Relaxed structures from a DFT study of Re on Y's site in Y3Al5O12 (Ia-3d)

They can include metastable forms and reference structures, such as a clean host or a free molecule. Learned potentials proposed many of the starting structures, and made any amorphous part.

A periodic cell (Al40O96ReY23, charge -1, atomic moments summing to 2.9 μB), relaxed in r2SCAN:
160
Lattice="0 0 -12.0104 0 12.0104 0 12.0104 0 0" pbc="T T T"
Al 5.977 0.01 -11.992
Y 2.932 1.532 -12.007
Y 9.018 4.494 -12.007
Y 2.999 7.512 -12.003
Al 3.008 10.493 -12.002
Y 8.986 10.498 -12.008
O 0.587 7.777 -11.674
O 11.378 10.206 -11.659
O 5.394 1.799 -11.632
O 6.619 4.216 -11.64
O 7.779 0.368 -11.404
O 4.24 5.65 -11.418
O 10.223 6.367 -11.413
O 1.731 11.578 -11.404
O 9.618 2.624 -10.808
O 2.446 3.441 -10.769
O 8.388 8.63 -10.804
O 3.63 9.372 -10.8
Y 0.069 2.999 -10.541
Al 6.019 3.002 -10.506
Y 5.993 9.008 -10.501
Al 11.996 8.983 -10.524
O 11.572 0.567 -10.252
O 0.386 5.406 -10.236
O 6.391 6.598 -10.223
O 5.622 11.412 -10.21
Re 1.501 0.58 -9.589
O 3.44 1.244 -9.576
O 8.656 4.778 -9.613
O 2.669 7.193 -9.637
O 9.367 10.784 -9.614
O 7.233 2.395 -9.377
O 4.822 3.625 -9.365
O 10.766 8.394 -9.393
O 1.22 9.445 -9.408
Y 7.506 -0.001 -9.009
Al 9.035 2.984 -9.019
Al 3.063 3.065 -8.984
Al 1.515 6.014 -9.016
Y 4.518 6.029 -9.002
Al 7.519 5.99 -9.008
Y 10.527 6.009 -9.013
Al 2.98 9.028 -9.004
Al 9 9 -9.008
Al 4.483 11.956 -8.955
Al 10.528 11.957 -8.955
O 10.83 3.582 -8.662
O 1.27 2.395 -8.576
O 4.801 8.366 -8.637
O 7.211 9.61 -8.644
O 9.389 1.202 -8.411
O 2.646 4.804 -8.382
O 8.641 7.208 -8.404
O 3.443 10.717 -8.353
O 5.645 0.605 -7.783
O 6.389 5.396 -7.786
O 0.374 6.589 -7.803
O 11.569 11.355 -7.716
Y 6.026 2.999 -7.497
Al 12.004 2.993 -7.491
Al 6 9.004 -7.506
Y 0.031 9.085 -7.546
O 3.634 2.651 -7.204
O 8.422 3.365 -7.231
O 2.387 8.615 -7.216
O 9.581 9.366 -7.221
O 10.225 5.626 -6.623
O 4.226 6.38 -6.595
O 7.801 11.646 -6.609
O 1.781 0.399 -6.444
O 11.382 1.791 -6.371
O 0.61 4.212 -6.376
O 6.612 7.79 -6.372
O 5.43 10.223 -6.364
Y 2.971 10.547 -6.084
Al 6.012 -0.001 -5.998
Al 3.016 1.515 -5.982
Y 9.019 1.492 -6.007
Y 3.012 4.516 -5.994
Al 9.01 4.501 -6.012
Al 0.004 6.013 -6.021
Al 6.012 6.009 -6.002
Al 3.005 7.517 -5.995
Y 9.019 7.509 -6.014
Al 9.011 10.507 -6.002
Al 0.022 12.006 -6.027
O 11.404 7.791 -5.655
O 6.624 1.795 -5.629
O 5.409 4.221 -5.628
O 0.614 10.218 -5.613
O 4.245 0.384 -5.392
O 7.798 5.631 -5.4
O 1.791 6.375 -5.395
O 10.21 11.64 -5.364
O 2.415 2.665 -4.775
O 9.601 3.371 -4.792
O 3.607 8.657 -4.789
O 8.399 9.374 -4.788
Y 0.002 2.994 -4.511
Al 6.006 3.003 -4.497
Y 5.992 9.016 -4.508
Al 12.006 8.997 -4.516
O 0.333 0.629 -4.191
O 11.639 5.4 -4.23
O 5.641 6.612 -4.213
O 6.371 11.407 -4.206
O 8.621 1.215 -3.596
O 3.375 4.803 -3.597
O 9.371 7.214 -3.61
O 2.627 10.804 -3.587
O 4.788 2.405 -3.365
O 7.215 3.611 -3.363
O 1.21 8.396 -3.374
O 10.786 9.597 -3.378
Al 1.486 0.007 -3.013
Y 4.485 0.005 -3.007
Al 7.492 -0.001 -2.988
Al 2.998 3.013 -2.998
Al 8.997 3.002 -3.006
Y 1.501 6.012 -3.011
Al 4.506 6.018 -2.997
Y 7.506 6.003 -3.002
Al 10.506 5.998 -3.016
Al 2.997 9.023 -3.012
Al 8.999 9.004 -3.007
Y 10.493 12.004 -3.027
O 10.772 2.409 -2.649
O 1.205 3.618 -2.639
O 7.214 8.401 -2.63
O 4.786 9.625 -2.625
O 2.615 1.227 -2.404
O 9.376 4.788 -2.399
O 3.372 7.232 -2.399
O 8.623 10.788 -2.394
O 6.355 0.605 -1.776
O 5.635 5.401 -1.786
O 11.636 6.598 -1.801
O 0.355 11.383 -1.802
Y 5.994 2.998 -1.492
Al 11.987 3.009 -1.529
Al 6.001 9.014 -1.5
Y 12 8.995 -1.514
O 8.393 2.632 -1.214
O 3.596 3.38 -1.215
O 9.603 8.63 -1.22
O 2.391 9.377 -1.21
O 10.19 0.357 -0.623
O 1.796 5.641 -0.617
O 7.796 6.365 -0.609
O 4.182 11.664 -0.58
O 0.555 1.761 -0.439
O 11.415 4.216 -0.378
O 5.41 7.794 -0.37
O 6.59 10.232 -0.363
Al 11.948 11.986 -0.064
Al 8.993 1.497 0
Al 3.025 4.53 -0.007
Al 0.004 6 -0.011
Al 6.015 6.008 0
Al 9.005 7.5 -0.002

A periodic cell (Al40O96ReY23, charge +1, atomic moments summing to 1 μB), relaxed in r2SCAN:
160
Lattice="0 0 -12.0104 0 12.0104 0 12.0104 0 0" pbc="T T T"
Y 2.974 1.5 -12.009
Al 8.996 1.5 -11.997
Al 3.003 4.503 -11.996
Y 9.018 4.497 -12.008
Al 0.005 6.006 -12.006
Al 6.008 6.003 -12.007
Al 2.984 10.504 -11.964
Al 0.004 12.006 -11.994
Al 5.985 12.005 -12.005
O 5.377 1.775 -11.62
O 6.612 4.212 -11.635
O 0.615 7.811 -11.625
O 11.405 10.243 -11.646
O 7.777 0.366 -11.401
O 4.216 5.635 -11.384
O 10.232 6.372 -11.404
O 1.767 11.622 -11.252
O 9.637 2.613 -10.783
O 2.394 3.36 -10.779
O 8.422 8.643 -10.797
O 3.608 9.372 -10.776
Y 0.029 3.001 -10.508
Al 6.018 2.989 -10.508
Y 6.016 9.002 -10.509
Al 0.019 9.054 -10.514
O 0.377 5.395 -10.225
O 6.375 6.615 -10.214
O 5.614 11.399 -10.212
O 11.759 0.599 -10.137
O 3.255 1.129 -9.607
O 8.659 4.786 -9.606
O 2.616 7.242 -9.596
O 9.4 10.806 -9.62
O 7.237 2.392 -9.374
O 4.779 3.555 -9.383
O 10.839 8.424 -9.374
O 1.236 9.767 -9.397
Re 1.501 0 -9.008
Al 4.483 0 -9.008
Y 7.507 0 -9.009
Al 10.531 0 -9.008
Al 3 2.986 -9.003
Al 9.029 2.997 -9.003
Al 1.499 6.006 -9.008
Y 4.504 6.006 -9.008
Al 7.52 6.005 -9.008
Y 10.524 6.006 -9.008
Al 3 9.024 -9.013
Al 9.029 9.014 -9.013
O 1.236 2.244 -8.62
O 10.84 3.587 -8.642
O 4.779 8.456 -8.633
O 7.237 9.618 -8.643
O 9.4 1.204 -8.397
O 2.616 4.769 -8.42
O 8.659 7.225 -8.41
O 3.255 10.882 -8.41
O 11.758 11.411 -7.878
O 5.614 0.611 -7.804
O 6.375 5.396 -7.803
O 0.377 6.617 -7.791
Al 0.019 2.956 -7.502
Y 6.016 3.008 -7.508
Y 0.029 9.01 -7.509
Al 6.018 9.022 -7.508
O 3.608 2.638 -7.24
O 8.422 3.367 -7.22
O 2.395 8.652 -7.237
O 9.637 9.398 -7.233
O 1.767 0.388 -6.764
O 10.232 5.638 -6.611
O 4.216 6.376 -6.632
O 7.777 11.644 -6.616
O 11.405 1.768 -6.37
O 0.615 4.2 -6.392
O 6.612 7.798 -6.381
O 5.377 10.235 -6.395
Al 2.984 1.506 -6.052
Al 0.004 0.005 -6.022
Al 5.985 0.005 -6.011
Y 8.998 1.5 -6
Y 3.005 4.503 -5.999
Al 9.018 4.506 -6.003
Al 0.005 6.005 -6.01
Al 6.008 6.008 -6.009
Al 3.003 7.507 -6.02
Y 9.018 7.513 -6.008
Y 2.975 10.512 -6.006
Al 8.996 10.51 -6.019
O 6.592 1.788 -5.641
O 5.396 4.221 -5.64
O 11.416 7.807 -5.642
O 0.609 10.24 -5.649
O 10.235 11.636 -5.453
O 4.174 0.366 -5.421
O 7.798 5.64 -5.407
O 1.791 6.373 -5.411
O 2.389 2.616 -4.808
O 9.617 3.368 -4.787
O 3.598 8.645 -4.805
O 8.402 9.384 -4.796
Al 5.995 3.005 -4.502
Y 12.009 3.009 -4.504
Al 0 9.022 -4.505
Y 5.996 9.011 -4.51
O 0.388 0.588 -4.24
O 11.647 5.401 -4.222
O 5.632 6.611 -4.222
O 6.355 11.413 -4.222
O 8.639 1.205 -3.612
O 3.367 4.786 -3.607
O 9.381 7.224 -3.608
O 2.626 10.794 -3.614
O 4.781 2.397 -3.369
O 7.216 3.601 -3.369
O 1.212 8.413 -3.371
O 10.797 9.635 -3.374
Al 1.504 0 -3.003
Y 4.489 0 -3.003
Al 7.493 0 -3.003
Y 10.509 0.001 -3.002
Al 2.998 2.998 -3.003
Al 9.006 2.999 -3
Y 1.501 6.005 -3.003
Al 4.502 6.005 -3.003
Y 7.507 6.005 -3.003
Al 10.512 6.005 -3.003
Al 2.998 9.012 -3.002
Al 9.006 9.012 -3.006
O 10.797 2.376 -2.632
O 1.212 3.597 -2.635
O 7.216 8.409 -2.638
O 4.781 9.614 -2.636
O 2.626 1.217 -2.391
O 9.381 4.786 -2.398
O 3.367 7.224 -2.399
O 8.638 10.805 -2.393
O 6.354 0.598 -1.783
O 5.632 5.4 -1.784
O 11.647 6.609 -1.784
O 0.388 11.423 -1.766
Al 0 2.988 -1.5
Y 5.996 3 -1.495
Al 5.995 9.005 -1.503
Y 12.008 9.002 -1.501
O 8.402 2.627 -1.21
O 3.598 3.366 -1.201
O 9.617 8.642 -1.219
O 2.389 9.394 -1.197
O 10.235 0.376 -0.553
O 1.791 5.638 -0.595
O 7.798 6.371 -0.599
O 4.174 11.645 -0.584
O 0.609 1.771 -0.357
O 11.416 4.203 -0.363
O 5.396 7.789 -0.366
O 6.592 10.222 -0.365
Y 3.005 7.507 -0.007
Al 9.018 7.505 -0.003
Y 8.998 10.51 -0.006

A periodic cell (Al40O96ReY23, charge +3, atomic moments summing to 1 μB), relaxed in r2SCAN:
160
Lattice="0 0 -12.0104 0 12.0104 0 12.0104 0 0" pbc="T T T"
Al 8.994 1.501 -11.993
Al 3.001 4.504 -11.985
Al 3.02 10.498 -11.953
O 11.424 10.253 -11.671
O 5.35 1.769 -11.606
O 6.609 4.208 -11.633
O 0.614 7.825 -11.608
O 7.774 0.365 -11.394
O 4.21 5.635 -11.37
O 10.233 6.374 -11.407
O 1.855 11.649 -11.132
O 9.663 2.599 -10.777
O 2.399 3.333 -10.766
O 8.426 8.647 -10.795
O 3.588 9.349 -10.766
Al 6.019 2.986 -10.508
Y 0.011 3.073 -10.529
Y 6.03 8.985 -10.516
Al 11.993 9.067 -10.521
O 0.367 5.386 -10.228
O 6.368 6.62 -10.211
O 5.592 11.403 -10.216
O 11.857 0.447 -10.126
O 8.652 4.783 -9.607
O 2.587 7.253 -9.581
O 9.422 10.804 -9.615
O 3.157 1.118 -9.455
O 7.239 2.386 -9.373
O 4.774 3.538 -9.381
O 10.842 8.414 -9.368
O 1.144 9.894 -9.369
Al 4.492 -0.001 -9.008
Y 7.507 0 -9.009
Al 10.522 0.001 -9.007
Al 3.011 3.03 -8.996
Al 9.025 3.002 -9.005
Al 1.48 6.006 -9.008
Y 4.507 6.005 -9.008
Al 7.514 6.006 -9.008
Y 10.504 6.006 -9.008
Al 3.016 8.98 -9.02
Al 9.025 9.011 -9.012
Re 1.502 12.009 -9.007
O 1.148 2.125 -8.647
O 10.841 3.599 -8.648
O 4.776 8.473 -8.635
O 7.24 9.625 -8.643
O 3.159 10.889 -8.561
O 9.421 1.208 -8.402
O 2.586 4.759 -8.435
O 8.652 7.229 -8.409
O 11.855 11.564 -7.887
O 5.591 0.607 -7.801
O 6.368 5.392 -7.806
O 0.367 6.626 -7.789
Al 11.994 2.946 -7.495
Y 6.029 3.026 -7.501
Y 0.011 8.94 -7.486
Al 6.021 9.026 -7.508
O 3.59 2.662 -7.25
O 2.399 8.678 -7.251
O 8.425 3.364 -7.221
O 9.663 9.413 -7.24
O 1.858 0.361 -6.891
O 10.233 5.638 -6.609
O 4.21 6.377 -6.646
O 7.774 11.646 -6.623
O 0.614 4.188 -6.408
O 6.61 7.803 -6.383
O 5.35 10.242 -6.41
O 11.425 1.759 -6.347
Al 3.02 1.514 -6.064
Al 5.988 0.004 -6.008
Al 11.998 0.012 -5.978
Y 8.984 1.508 -5.983
Y 3.006 4.512 -5.986
Al 9.017 4.506 -5.999
Al 0 5.993 -6.004
Al 6.005 6.01 -6.007
Al 3 7.507 -6.032
Y 9.007 7.507 -6
Al 8.993 10.511 -6.023
Y 2.992 10.489 -5.936
O 0.604 10.254 -5.675
O 6.587 1.788 -5.644
O 5.392 4.223 -5.64
O 11.418 7.806 -5.63
O 10.237 11.638 -5.47
O 4.171 0.36 -5.411
O 7.794 5.64 -5.41
O 1.786 6.376 -5.423
O 2.389 2.6 -4.822
O 9.621 3.369 -4.785
O 3.595 8.632 -4.803
O 8.403 9.386 -4.8
Al 5.997 3.009 -4.503
Y 12.008 3.023 -4.496
Al 0.002 9.034 -4.504
Y 6.006 9.003 -4.504
O 0.416 0.574 -4.25
O 11.651 5.394 -4.221
O 5.628 6.614 -4.223
O 6.361 11.412 -4.226
O 8.645 1.203 -3.616
O 3.362 4.787 -3.615
O 9.385 7.226 -3.612
O 2.636 10.791 -3.623
O 4.78 2.4 -3.371
O 7.219 3.598 -3.369
O 1.217 8.425 -3.374
O 10.803 9.649 -3.374
Al 1.523 0 -3.003
Y 4.509 0.001 -3.003
Al 7.499 0.001 -3.003
Y 10.506 0.001 -3.002
Al 3.002 3.004 -3.016
Al 9.008 3.002 -2.998
Y 1.501 6.005 -3.003
Al 4.5 6.005 -3.003
Y 7.507 6.005 -3.004
Al 10.513 6.006 -3.003
Al 3.003 9.007 -2.99
Al 9.008 9.01 -3.007
O 10.803 2.363 -2.632
O 1.217 3.586 -2.632
O 7.219 8.412 -2.638
O 4.781 9.612 -2.635
O 2.636 1.22 -2.383
O 9.385 4.786 -2.395
O 3.362 7.224 -2.392
O 8.645 10.809 -2.389
O 6.361 0.6 -1.78
O 5.628 5.397 -1.783
O 11.651 6.618 -1.784
O 0.416 11.438 -1.756
Al 0.002 2.977 -1.501
Y 6.006 3.009 -1.502
Al 5.997 9.002 -1.504
Y 12.008 8.988 -1.51
O 8.404 2.625 -1.206
O 3.595 3.379 -1.203
O 9.621 8.642 -1.221
O 2.389 9.411 -1.185
O 1.786 5.635 -0.584
O 7.794 6.371 -0.596
O 4.172 11.651 -0.595
O 10.239 0.374 -0.535
O 11.418 4.206 -0.376
O 5.392 7.788 -0.367
O 6.588 10.223 -0.362
O 0.604 1.759 -0.33
Y 2.991 1.522 -0.069
Y 9.007 4.505 -0.006
Al 0 6.019 -0.001
Al 6.005 6.001 0.001
Y 3.006 7.499 -0.021
Al 9.016 7.505 -0.007
Y 8.984 10.503 -0.024
Al 5.989 12.007 0.001
Al 12.002 11.999 -0.027

A periodic cell (Al40O96ReY23, charge +2, atomic moments summing to 1.9 μB), relaxed in r2SCAN with forces of up to 0.13 eV/Å left:
160
Lattice="0 0 -12.0104 0 12.0104 0 12.0104 0 0" pbc="T T T"
Al 9.002 1.5 -11.992
Al 3.002 4.502 -11.992
Y 9.015 4.505 -12.005
Al 0.003 6.017 -12.007
Al 6.006 6.003 -12.005
Al 9.017 7.507 -12.009
Al 2.994 10.508 -11.981
Al 5.99 12.005 -12.008
O 5.369 1.772 -11.613
O 6.615 4.211 -11.636
O 0.616 7.819 -11.611
O 11.416 10.251 -11.642
O 7.778 0.366 -11.395
O 4.213 5.634 -11.379
O 10.233 6.376 -11.401
O 1.783 11.64 -11.313
O 9.653 2.609 -10.777
O 2.39 3.353 -10.77
O 8.423 8.646 -10.79
O 3.589 9.384 -10.768
Y 0.019 3.041 -10.531
Al 6.025 2.987 -10.51
Y 6.014 9.004 -10.508
Al 0.018 9.066 -10.505
O 0.37 5.389 -10.225
O 6.368 6.619 -10.207
O 5.6 11.401 -10.209
O 11.849 0.575 -10.076
O 3.202 1.124 -9.581
O 8.657 4.783 -9.6
O 2.601 7.247 -9.586
O 9.416 10.808 -9.613
O 7.243 2.389 -9.374
O 4.784 3.551 -9.386
O 10.845 8.422 -9.364
O 1.219 9.805 -9.366
Al 4.477 0.008 -9.013
Y 7.506 -0.001 -9.008
Al 3.023 3.011 -9.011
Al 9.031 2.996 -9.003
Al 1.489 6.005 -9.008
Y 4.497 6.012 -9.007
Al 7.517 6.006 -9.005
Y 10.511 6.009 -9.009
Al 2.984 9.016 -9.018
Al 9.029 9.012 -9.01
Al 10.536 12.008 -9.001
Re 1.495 0.072 -8.889
O 1.222 2.177 -8.606
O 10.851 3.587 -8.649
O 4.765 8.484 -8.631
O 7.238 9.622 -8.639
O 9.414 1.203 -8.397
O 2.597 4.757 -8.428
O 8.656 7.227 -8.407
O 3.184 10.933 -8.407
O 11.79 11.441 -7.858
O 5.6 0.61 -7.805
O 6.37 5.393 -7.803
O 0.371 6.619 -7.789
Y 6.025 3.015 -7.507
Al 12.005 2.953 -7.491
Y 0.023 8.975 -7.491
Al 6.015 9.026 -7.505
O 3.602 2.638 -7.253
O 8.425 3.362 -7.219
O 2.396 8.66 -7.234
O 9.646 9.401 -7.23
O 1.781 0.387 -6.83
O 10.235 5.634 -6.611
O 4.213 6.372 -6.637
O 7.771 11.643 -6.618
O 11.41 1.754 -6.363
O 0.613 4.191 -6.398
O 6.607 7.8 -6.382
O 5.363 10.237 -6.393
Al 3.01 1.514 -6.053
Al 5.983 0.003 -6.01
Y 8.986 1.501 -5.989
Y 3.006 4.503 -5.996
Al 9.018 4.504 -6.002
Al 0.003 5.997 -6.005
Al 6.007 6.007 -6.007
Al 3.001 7.501 -6.024
Y 9.013 7.505 -6.004
Y 2.988 10.48 -5.958
Al 8.985 10.505 -6.016
Al 11.977 12.005 -5.983
O 6.587 1.786 -5.643
O 5.394 4.218 -5.64
O 11.418 7.802 -5.635
O 0.608 10.245 -5.647
O 4.162 0.353 -5.421
O 7.796 5.637 -5.409
O 1.79 6.367 -5.415
O 10.223 11.63 -5.445
O 2.387 2.604 -4.817
O 9.619 3.368 -4.786
O 3.598 8.631 -4.8
O 8.396 9.378 -4.794
Al 5.995 3.004 -4.5
Y 12.006 3.011 -4.5
Al 0 9.021 -4.499
Y 6.005 9.003 -4.5
O 0.407 0.58 -4.252
O 11.647 5.394 -4.22
O 5.631 6.608 -4.221
O 6.357 11.415 -4.223
O 8.642 1.206 -3.613
O 3.366 4.78 -3.614
O 9.383 7.223 -3.609
O 2.636 10.786 -3.619
O 4.778 2.393 -3.372
O 7.217 3.599 -3.367
O 1.214 8.411 -3.371
O 10.797 9.632 -3.371
Al 7.498 0.001 -3.002
Y 10.514 -0.001 -2.993
Al 2.999 2.996 -3.007
Al 9.006 3 -2.996
Y 1.503 6.003 -2.999
Al 4.502 5.998 -3.002
Y 7.507 6.006 -3.002
Al 10.513 6.005 -3
Al 3.002 9 -2.992
Al 9.008 9.008 -3.001
Al 1.513 12.003 -3.006
Y 4.505 12.008 -2.99
O 10.799 2.373 -2.633
O 1.212 3.591 -2.637
O 7.22 8.408 -2.631
O 4.783 9.609 -2.635
O 2.629 1.212 -2.389
O 9.383 4.786 -2.393
O 3.368 7.216 -2.394
O 8.645 10.809 -2.389
O 6.366 0.602 -1.78
O 5.633 5.396 -1.781
O 11.648 6.615 -1.781
O 0.39 11.42 -1.779
Y 5.996 2.998 -1.499
Al 12.009 2.987 -1.502
Y 0 9 -1.496
Al 5.998 9.005 -1.499
O 8.407 2.627 -1.203
O 3.593 3.37 -1.204
O 9.62 8.643 -1.214
O 2.396 9.389 -1.202
O 1.789 5.638 -0.588
O 7.796 6.373 -0.594
O 4.19 11.646 -0.598
O 10.251 0.376 -0.526
O 11.415 4.209 -0.369
O 5.393 7.791 -0.361
O 6.598 10.223 -0.36
O 0.598 1.776 -0.347
Y 2.979 1.502 -0.028
Y 3.005 7.509 -0.004
Y 9.004 10.509 -0.003
Al 0.034 11.993 -0.007

A periodic cell (Al20O48ReY11, charge +4), relaxed in HSE06 with forces of up to 0.22 eV/Å left:
80
Lattice="6.0052 6.0052 -6.0052 6.0052 6.0052 6.0052 6.0052 -6.0052 -6.0052" pbc="T T T"
O 11.897 0.397 -10.123
Al 10.516 0.004 -9.012
Al 9.029 2.998 -8.987
O 13.111 2.056 -8.683
O 9.413 1.206 -8.393
Al 11.97 2.919 -7.5
O 8.424 3.4 -7.175
O 7.768 -0.362 -6.602
O 12.598 4.17 -6.407
O 6.606 -4.242 -6.332
O 11.423 1.743 -6.33
Al 8.983 -1.502 -5.995
Y 8.969 1.499 -5.996
Y 14.976 4.505 -6.02
Al 11.992 5.981 -6.004
Al 11.954 -0.002 -5.945
Al 9.053 4.494 -5.925
O 6.59 1.837 -5.606
O 10.209 -0.372 -5.417
O 13.776 6.367 -5.418
O 7.914 5.676 -5.057
O 8.409 -2.681 -4.771
O 14.432 2.6 -4.842
O 9.598 3.323 -4.75
Y 6.019 -2.909 -4.534
Y 12.053 2.993 -4.508
Al 5.961 3.088 -4.515
O 6.354 -0.612 -4.233
O 12.424 0.57 -4.242
O 11.607 5.388 -4.212
O 8.598 1.236 -3.576
O 15.424 4.799 -3.624
O 9.124 7.116 -3.4
O 13.249 8.416 -3.367
O 4.841 2.412 -3.35
O 7.087 3.992 -3.323
Al 9.042 -2.949 -3.003
Y 4.508 -0.006 -3.005
Al 7.474 0 -3.005
Y 10.509 -0.007 -3.002
Al 9.069 2.938 -3.004
Re 7.51 5.996 -2.998
Al 10.504 6.005 -3.008
Y 13.513 6.004 -3.007
O 4.836 -2.414 -2.657
O 10.813 2.41 -2.636
O 13.254 3.595 -2.644
O 9.135 4.88 -2.625
O 8.596 -1.235 -2.431
O 2.66 1.225 -2.394
O 5.882 5.625 -1.883
O 6.353 0.612 -1.778
O 11.603 6.621 -1.8
Y 6.015 2.901 -1.469
Al 12.038 2.99 -1.506
Y 12.047 9.018 -1.506
O 9.599 8.682 -1.262
O 8.413 2.681 -1.245
O 3.651 3.412 -1.216
O 7.93 6.321 -0.992
O 4.174 -0.348 -0.595
O 10.218 0.37 -0.589
O 11.366 4.215 -0.413
Al 11.976 -0.002 -0.059
Y 2.991 1.528 -0.096
Al 9.055 7.514 -0.089
Al 8.988 1.499 -0.018
Al 11.99 6.026 -0.008
Y 9.003 4.468 0.097
O 6.602 4.244 0.318
O 11.422 10.268 0.323
O 5.361 1.788 0.408
O 10.175 6.349 0.587
O 9.655 2.59 1.211
Al 6.027 3.016 1.501
O 8.663 4.777 2.387
O 4.796 3.587 2.63
Al 7.542 6.004 2.999
Al 9.031 9.011 2.978
O 6.42 5.431 4.233

A periodic cell (Al20O48ReY11, charge +3, net moment 1 μB), relaxed in HSE06 with forces of up to 0.13 eV/Å left:
80
Lattice="6.0052 6.0052 -6.0052 6.0052 6.0052 6.0052 6.0052 -6.0052 -6.0052" pbc="T T T"
O 11.877 0.431 -10.119
Al 10.525 -0.001 -9.01
Al 9.028 2.998 -8.993
O 13.15 2.105 -8.659
O 9.412 1.203 -8.399
Al 11.988 2.927 -7.501
O 8.422 3.393 -7.185
O 7.774 -0.363 -6.601
O 12.599 4.179 -6.4
O 6.608 -4.238 -6.344
O 11.418 1.754 -6.337
Al 8.993 -1.5 -5.997
Al 11.996 0.006 -5.976
Y 8.986 1.496 -6.001
Y 14.994 4.507 -6.015
Al 11.992 5.986 -6.004
Al 9.033 4.494 -5.934
O 6.594 1.827 -5.615
O 10.229 -0.372 -5.429
O 13.78 6.367 -5.416
O 7.871 5.651 -5.11
O 8.408 -2.668 -4.774
O 14.427 2.609 -4.832
O 9.604 3.33 -4.76
Y 6.022 -2.937 -4.533
Y 12.035 2.996 -4.502
Al 5.981 3.079 -4.514
O 6.354 -0.614 -4.23
O 12.421 0.576 -4.239
O 11.608 5.393 -4.211
O 8.601 1.233 -3.582
O 15.418 4.8 -3.617
O 4.837 2.415 -3.357
O 7.139 3.912 -3.356
O 9.145 7.114 -3.438
O 13.245 8.414 -3.369
Al 9.02 -2.973 -2.997
Y 4.503 -0.001 -3.007
Al 7.476 0 -3.006
Y 10.511 -0.002 -3.004
Al 3.024 3.005 -3.023
Al 9.027 2.97 -3.012
Re 7.511 6.002 -3.004
Al 10.497 6.004 -3.005
Y 13.511 6.003 -3.005
O 4.836 -2.417 -2.653
O 10.794 2.423 -2.633
O 13.247 3.595 -2.642
O 9.149 4.89 -2.574
O 8.601 -1.232 -2.428
O 2.657 1.225 -2.391
O 5.869 5.574 -1.892
O 6.353 0.614 -1.781
O 11.608 6.616 -1.8
Y 6.021 2.936 -1.479
Al 12.028 2.991 -1.505
Y 12.032 9.014 -1.508
O 9.605 8.678 -1.252
O 8.409 2.666 -1.237
O 3.647 3.406 -1.216
O 7.876 6.356 -0.912
O 4.175 -0.354 -0.592
O 10.231 0.371 -0.58
O 11.369 4.216 -0.407
Y 2.989 1.523 -0.069
Al 9.034 7.515 -0.08
Al 8.995 1.497 -0.014
Al 11.992 6.022 -0.006
Y 8.996 4.48 0.064
O 6.608 4.236 0.333
O 11.416 10.256 0.326
O 5.364 1.788 0.4
O 10.179 6.358 0.585
O 9.652 2.597 1.211
Al 6.021 3.012 1.5
O 8.662 4.778 2.385
O 4.786 3.579 2.627
Al 7.541 6.004 2.999
O 6.416 5.427 4.231
Al 5.997 5.996 5.971

A periodic cell (Al20O48ReY11, charge +2, net moment 2 μB), relaxed in HSE06 with forces of up to 0.12 eV/Å left:
80
Lattice="6.0052 6.0052 -6.0052 6.0052 6.0052 6.0052 6.0052 -6.0052 -6.0052" pbc="T T T"
O 11.818 0.58 -10.109
Al 10.531 -0.001 -9.011
Al 9.029 2.998 -8.995
O 13.233 2.173 -8.646
O 9.403 1.201 -8.395
Al 12.017 2.935 -7.51
O 8.416 3.389 -7.189
O 7.78 -0.357 -6.605
O 6.613 -4.226 -6.36
O 11.412 1.753 -6.364
O 12.605 4.183 -6.395
Al 8.995 -1.499 -6.006
Y 8.998 1.505 -6.002
Y 15.002 4.5 -6.014
Al 11.992 5.989 -6.004
Al 9.004 4.504 -5.941
O 6.601 1.821 -5.622
O 10.232 -0.373 -5.437
O 13.785 6.361 -5.412
O 7.788 5.64 -5.181
O 8.403 -2.652 -4.785
O 14.421 2.615 -4.827
O 9.609 3.359 -4.76
Y 6.023 -2.968 -4.52
Y 12.023 2.996 -4.513
Al 6.012 3.069 -4.507
O 6.356 -0.605 -4.228
O 12.406 0.58 -4.236
O 11.619 5.39 -4.207
O 8.615 1.23 -3.588
O 15.408 4.802 -3.621
O 9.202 7.102 -3.586
O 4.841 2.421 -3.361
O 7.227 3.83 -3.37
O 13.241 8.411 -3.361
Y 4.508 -0.001 -3.005
Al 7.486 -0.001 -3.006
Y 10.508 -0.001 -3.006
Al 3.024 3.006 -3.021
Al 9.01 3 -3.005
Re 7.507 6.005 -3.006
Al 10.49 6.005 -3.006
Y 13.515 6.005 -3.006
O 13.241 3.598 -2.65
O 4.841 -2.423 -2.65
O 10.79 2.431 -2.635
O 8.616 -1.231 -2.423
O 2.656 1.221 -2.402
O 9.202 4.907 -2.425
O 5.814 5.424 -1.907
O 6.356 0.603 -1.783
O 11.619 6.619 -1.804
Y 6.023 2.966 -1.489
Al 12.026 3 -1.509
Y 12.024 9.012 -1.5
O 9.609 8.65 -1.251
O 8.403 2.65 -1.227
O 3.63 3.39 -1.215
O 7.788 6.368 -0.831
O 4.17 -0.356 -0.583
O 10.232 0.371 -0.574
O 11.386 4.213 -0.391
Al 9.004 7.505 -0.07
Y 2.988 1.517 -0.039
Al 8.995 1.497 -0.006
Y 8.993 4.487 0.033
Al 6.005 6.003 -0.002
Al 11.992 6.02 -0.007
O 6.613 4.225 0.349
O 5.381 1.79 0.386
O 11.411 10.255 0.353
O 10.175 6.359 0.578
O 9.635 2.614 1.209
Al 6.021 3.004 1.503
O 8.662 4.783 2.396
O 4.785 3.573 2.629
Al 3.005 3.003 2.999
Al 7.53 6.004 3
O 6.401 5.423 4.23
Al 6.005 6.006 6.001
